AgCd2AlS4 [I-42m]
functional: DFT (r2SCAN)
formation energy: -0.9 eV/atom

B2 Se4 Zn1 [I-4]
functional: DFT (r2SCAN)
formation energy: -0.3 eV/atom

Li2Si2O5 [Ccc2]
functional: DFT (r2SCAN)
formation energy: -2.8 eV/atom
experimental value: formation enthalpy -2560 kJ/mol (powder, 298.15 K, hydrofluoric acid solution calorimetry)

B1 O1 [I-42d]
functional: DFT (r2SCAN)
formation energy: -1.7 eV/atom

Ni1 O2 Rb1 [Cmcm]
functional: DFT (PBEsol)
formation energy: -1.2 eV/atom

Ba3 La1 O12 Sn4 [Im-3m]
functional: DFT (r2SCAN)
formation energy: -2.5 eV/atom

cubic perovskite SrMoO3
functional: DFT (r2SCAN)
formation energy: -2.6 eV/atom
experimental value: formation enthalpy -306 kcal/mol (298 K)

Au1 Ga1 O2 [P63/mmc]
functional: DFT (r2SCAN)
formation energy: -1.3 eV/atom

ordered CsRb1.5K0.5TaO4 [R3]
functional: PBE0
formation energy: -2.3 eV/atom

Al7 Au2 N7 [P3m1]
functional: DFT (r2SCAN)
formation energy: -1.3 eV/atom

Al3 C1 O11 Y3 [P63/mcm], spin-restricted
functional: DFT (r2SCAN)
formation energy: -3.1 eV/atom

B5 Co3 Ru1 [Cmcm]
functional: DFT (r2SCAN)
formation energy: -0.1 eV/atom

B1 Lu3 S6 [Cmc21]
functional: r²SCAN+D3
formation energy: -1.8 eV/atom

Ru3RhSb9Te3 [R3]
functional: DFT (r2SCAN)
formation energy: -0.3 eV/atom

PdF2 [Pa-3]
functional: DFT (r2SCAN)
formation energy: -1.4 eV/atom
experimental value: formation enthalpy -495 kJ/mol, or -1.71 eV/atom (cubic (fluorite-type))

Bi1 O6 Sc1 Sr2 [P21/c]
functional: DFT (r2SCAN)
formation energy: -2.7 eV/atom

K1 S1 Tl1 [Pnma]
functional: DFT (PBEsol)
formation energy: -0.7 eV/atom

Cu11 Pd2 Zn7 [P4/mmm]
functional: DFT (r2SCAN)
formation energy: -0.2 eV/atom

Bi2 Po5 [R-3m]
functional: r²SCAN+D4
formation energy: 0.0 eV/atom

L12 FeNi3 [Pm-3m]
functional: DFT (r2SCAN)
formation energy: -0.1 eV/atom

Li2 S3 Zr1 [C2/m]
functional: DFT (r2SCAN)
formation energy: -1.7 eV/atom

spinel MgIn2S4
functional: DFT (r2SCAN)
formation energy: -1.0 eV/atom

BaSc4O6 [Cmcm]
functional: DFT (r2SCAN)
formation energy: -3.4 eV/atom

Ge1 Sn2 [P42/ncm]
functional: DFT (r2SCAN)
formation energy: 0.0 eV/atom